Simulation summary

Na5GaF8 in Cmmm, #65; G0W0 with spin-orbit coupling; calculated band gap 11.27 eV
gibbsite aluminium hydroxide; hybrid DFT (HSE06); calculated band gap 7.20 eV
Ba3LaH8 in Pm-3m; PBE0; calculated band gap 0.00 eV
Na2MnTiS4 in P2/m, #10; hybrid DFT (HSE06); calculated band gap 0.00 eV
strontium azide (Sr(N3)2) in Fddd, #70; hybrid DFT (HSE06); calculated band gap 4.96 eV
RuC4O4F6 in P-1, #2; hybrid DFT (HSE06); calculated band gap 2.11 eV
ZnRuO4 in P2/c, #13; DFT (r2SCAN); calculated band gap 0.08 eV
rubidium strontium fluoride (RbSrF3) in R3c, #161; hybrid DFT (HSE06); calculated band gap 8.29 eV
Bi4SnTe7 in P-3m1, #164; hybrid DFT (HSE06) (remark: without spin-orbit coupling); calculated band gap 0.81 eV
Rb2Lu4Cu4S9 in C2/m, #12; r2SCANh; calculated band gap 1.90 eV
boron subphosphide (B6P) in R-3m, #166; hybrid DFT (HSE06); calculated band gap 3.22 eV [experiment: band gap = 3.3 eV (300 K, indirect)]
BeAl2SiN4 in Pmn21, #31; DFT (r2SCAN); calculated band gap 5.69 eV
HfZr2Rh3 in P-3m1, #164; DFT (PBEsol); calculated band gap 0.00 eV
cubic sodium sulphide; hybrid DFT (HSE06); calculated band gap 3.57 eV
Sr2Pd3Si5 in Ibam, #72; hybrid DFT (HSE06); calculated band gap 0.00 eV
Mg7Hf(BO3)6 in R-3, #148; hybrid DFT (HSE06); calculated band gap 6.40 eV
YAgHg2F8 in I422, #97; hybrid DFT (HSE06); calculated band gap 2.52 eV
chalcopyrite MgSnAs2 in I-42d, #122; hybrid DFT (HSE06); calculated band gap 1.24 eV
silver(I) arsenate (Ag3AsO4) in P-3m1, #164; hybrid DFT (HSE06); calculated band gap 1.27 eV [experiment: Ag3AsO4 (P-43n): band gap = 1.6 eV (powder)]
Ca4SbAsO in I4mm, #107; hybrid DFT (HSE06); calculated band gap 1.79 eV
antifluorite potassium telluride; hybrid DFT (HSE06); calculated band gap 2.93 eV
K2ZnCr4O14·2H2O in P-1, #2; r2SCAN+rVV10; calculated band gap 2.85 eV
Zr5GaSn3 in P63/mcm, #193; DFT (r2SCAN); calculated band gap 0.00 eV
Ba6Y2In4O15 in P2/c, #13; hybrid DFT (HSE06); calculated band gap 3.46 eV
La3AlS6 in Cmc21, #36; DFT (r2SCAN); calculated band gap 2.57 eV
Sc2In4O9 in P-3c1; GW (G0W0 from r2SCAN); calculated band gap 4.36 eV
PbI2Cl2 in C2/c, #15; QSGW; calculated band gap 3.54 eV
barium triselenide (BaSe3) in P-421m, #113; hybrid DFT (HSE06); calculated band gap 1.90 eV [experiment: band gap = 1.6 eV (powder, optical absorption edge)]
GaSe2 in P21/c, #14; DD-RSH-CAM with spin-orbit coupling; calculated band gap 2.15 eV
Mg4TeSe2S in P-4m2; hybrid DFT (HSE06); calculated band gap 2.82 eV
MgCdZn2Te4 in I-42m, #121; r2SCAN+rVV10; calculated band gap 1.82 eV
Al2GeTe in I-42d, #122; hybrid DFT (HSE06); calculated band gap 1.61 eV